{"formula": "hexagonal Hf₈Ni₂Al₉", "sg": "P6̄m2", "xc": "r2SCAN", "volume [Å³/atom]": 17.2}
{"formula": "monoclinic Ag₅Zn₂Fe₃O₁₀", "sg": "C2/m", "xc": "PBE+U", "volume [Å³/atom]": 12.8}
{"formula": "triclinic Hg₂NiPdS₄", "sg": "P1̄", "xc": "r²SCAN+rVV10", "volume [Å³/atom]": 20.1}
{"formula": "MoO3", "sg": "P-1", "xc": "r2SCAN", "volume [Å³/atom]": 13.5, "observed": "MoO3 (Pnma): volume = 12.68 Å³/atom (diffraction)"}
{"formula": "CdI2-type IrTe₂", "xc": "r²SCAN+D4", "volume [Å³/atom]": 24.4, "observed": "IrTe2 (C2): volume = 23.77 Å³/atom (100 K, diffraction)"}
{"formula": "Na4IrO5", "sg": "P-1", "xc": "r2SCAN", "volume [Å³/atom]": 11.8}
{"formula": "rhombohedral LiScS₂", "sg": "R3̄m", "xc": "r²SCANh", "volume [Å³/atom]": 17.9}
{"formula": "monoclinic ScOs₂O₆", "sg": "P2₁/c", "xc": "r2SCAN", "volume [Å³/atom]": 11.1}
{"formula": "SrIrZn4", "sg": "Cmcm", "case": "no spin", "xc": "r2SCAN", "volume [Å³/atom]": 18.7}
{"formula": "tetragonal U₃BC₃", "sg": "P4/mmm", "xc": "r2SCAN", "volume [Å³/atom]": 14.2}
{"formula": "trigonal Li₂YbO₂", "sg": "P3̄m1", "xc": "r2SCAN", "volume [Å³/atom]": 10.5}
{"formula": "trigonal Eu₂O(O₂)₂", "sg": "P3̄m1", "xc": "PBE", "volume [Å³/atom]": 14.5}
{"formula": "monoclinic LiLuOF₂", "sg": "P2₁/m", "xc": "r2SCAN", "volume [Å³/atom]": 11.8}
{"formula": "tetragonal BaMn₂SiP", "sg": "I4mm", "xc": "r2SCAN", "volume [Å³/atom]": 21.3}
{"formula": "tetragonal RbLiMnTe₂", "sg": "I4̄m2", "xc": "r²SCAN+rVV10", "volume [Å³/atom]": 30.1}
{"formula": "orthorhombic Zn₂TaN₃", "sg": "Cmc2₁", "xc": "PBE", "volume [Å³/atom]": 12.9}
{"formula": "TaNiIr", "sg": "Imm2", "xc": "r2SCAN", "volume [Å³/atom]": 14.2}
{"formula": "rhombohedral BiScO₃", "sg": "R3̄", "xc": "r2SCAN", "volume [Å³/atom]": 13.8, "observed": "BiScO3 (C2): volume = 13.73 Å³/atom (diffraction)"}
{"formula": "orthorhombic Li₂AgO₂", "sg": "Immm", "xc": "r2SCAN", "volume [Å³/atom]": 11.1}
{"formula": "rhombohedral Pb₂Mg₅Se₇", "sg": "R3̄m", "xc": "r²SCAN+rVV10", "volume [Å³/atom]": 22.7}
{"formula": "orthorhombic NbRuIrSi", "sg": "Cmc2₁", "xc": "r2SCAN", "volume [Å³/atom]": 14.6}
{"formula": "BaHgGeSe4", "sg": "Ama2", "xc": "PBE", "volume [Å³/atom]": 31.5, "observed": "volume = 29.65 Å³/atom (153 K, diffraction)"}
{"formula": "orthorhombic FeRuTa₂O₈", "sg": "Imm2", "xc": "r²SCAN+U", "volume [Å³/atom]": 11.2}
{"formula": "cubic CsRbIn₂F₆", "sg": "F4̄3m", "xc": "r2SCAN", "volume [Å³/atom]": 20.3}